FeNbF6 (Fm-3m) (ε_biax = +1% in the (001) plane) was studied in MVS, where its electronic DOS in a window of about ±0.2 eV centered on the Fermi energy equals 0.610 states/eV per atom, its spin polarization near the Fermi level equals -100 % and its largest atomic spin magnetic moment equals 3.796 μB.

Within MACE-MPA-0 (machine-learned potential), ZnSiN2 (P3m1) is found to have an elastic stiffness c44 of 63.23 GPa, a ν_VRH of 0.276, a longitudinal sound speed in the polycrystalline material of 7.784 km/s, a polycrystalline transverse sound velocity of 4.331 km/s and a θD from elastic constants of 648.5 K.

Within PET-OMat-S (machine-learned potential), CaSi3Ge (Fmm2) is found to have a B0 of 63 GPa.

Sn3MgO4 (Amm2) (+3% shear strain between [010] and [100]) was studied in rVV10, where its min. optical phonon freq. at Γ (imag. as negative) equals 73.74 cm-1.

Within r²SCAN, AlGa3P4 (P3m1) is found to have a heat of formation of -0.6 eV atom⁻¹.

monoclinic GeAs (C2/m) was studied in r²SCAN+D3(BJ), where its heat of formation equals -0.1 eV atom⁻¹.

BePbSb2 (I-42d) (ε_biax = +1% in the (100) plane) was studied in HSE06, where its electronic DOS in a window of about ±0.2 eV centered on the Fermi energy equals 0.035 states/eV per atom, its strain energy equals 1.401 meV atom⁻¹ and its average of the two in-plane principal stresses (tension taken as positive) equals 0.773 GPa.

Within PET-OMAD-S (machine-learned potential), ω-Nb is found to have a volume of 18 Å^3/atom. In experiments on Nb (Im-3m), the volume is 18.07 Å³/atom (diffraction).

Within PBEsol+DMFT, TaPd2Al (P4/mmm) is found to have a largest local d moment surviving at long times in the paramagnet of 0.000 μB, a maximum instantaneous local moment of a d shell of 0.747 μB and a m*/m_band of 1.011.

Within r²SCAN, Li2CdTi6C3 (Cm) is found to have a spin polarization near the Fermi level of -20.92 % and a largest atomic spin magnetic moment of 0.125 μB.

Within SOGGA11, Na2SrSiO4 (I-42m) (remark: doubtful: it relaxed to a cell whose proportions differ from the given one's by over 8%) is found to have an elastic stiffness c13 of 36.96 GPa, an elastic stiffness c33 of 113.7 GPa, an elastic stiffness c44 of 18.66 GPa, a ν_VRH of 0.321, a longitudinal sound speed in the polycrystalline material of 4.807 km/s and a polycrystalline transverse sound velocity of 2.467 km/s.

Within TASK, SrBiSbSnO6 (R3) is found to have a computed bandgap energy of 3.4 eV.